In3NPAs (P3m1), +1.5% uniaxial strain along [0001] / DFT (PBEsol) / electronic density of states near the Fermi level (within about 0.2 eV) 0.134 states/eV per atom
orthorhombic ordered Sn0.5Ge0.25Si0.25 (Pmm2, #25), (001) biaxial strain, ε = -1.5% / DFT (PBEsol) / first-shell Sn bond distance (max.) 2.755 Å / lattice strain Δd/d0 of the (001) planes 1.347 %
orthorhombic Sn5SSe2Te2 (Imm2, #44), (100) biaxial strain, ε = +1% / DFT (PBEsol) / E(ε) − E(0) 1.322 meV/atom / average in-plane stress (σxx + σyy)/2 (tensile > 0) 0.807 GPa
monoclinic W2Mo2Te5SSe2 (Cm, #8), (100) biaxial strain, ε = +2.4% / rVV10 / orientationally averaged effective hole mass (harmonic average) 1.079 m_e / E(ε) − E(0) 13.40 meV/atom / average in-plane stress (σxx + σyy)/2 (tensile > 0) 3.556 GPa
diamond cubic silicon (Fd-3m, #227) / Tersoff (force field) / V/N 20.0 Å^3/atom [measured: volume = 20.02 Å³/atom (298 K, diffraction)]
monoclinic TiGe2O6 (C2, #5) / DFT (r2SCAN) / calculated bandgap 4.67 eV
HfZrTi2O8 (Cm), -3% uniaxial strain along [010] / PBEsol+U / calculated minimum vertical band gap 3.809 eV
trigonal ZrNb3C2N2 (P-3m1, #164), P-3m1 site ordering, fraction of unlike pairs = 12% / DFT (r2SCAN) / V/N 11.3 Å^3/atom
monoclinic HfPtSe4 (P2/m, #10) / GW (G0W0 from PBE) (remark: doubtful) / calculated minimum vertical band gap 1.113 eV
HfZr3C4 (C2/m), +3% biaxial strain in the (010) plane / SevenNet-l3i5 (machine-learned potential) / E(ε) − E(0) 32.57 meV/atom / average in-plane stress (σxx + σyy)/2 (tensile > 0) 12.78 GPa
hexagonal ZrRuSi (P-62m, #189) / AM05 / electronic density of states near the Fermi level (within about 0.2 eV) 0.460 states/eV per atom
cubic lutetium dihydride, (001) biaxial strain, ε∥ = -3%, ε⊥ = 0 / DFT (PBEsol) / calculated bandgap 0.00 eV [measured: unstrained LuH2 (Fm-3m): band gap = 0 eV (a metal, no gap)]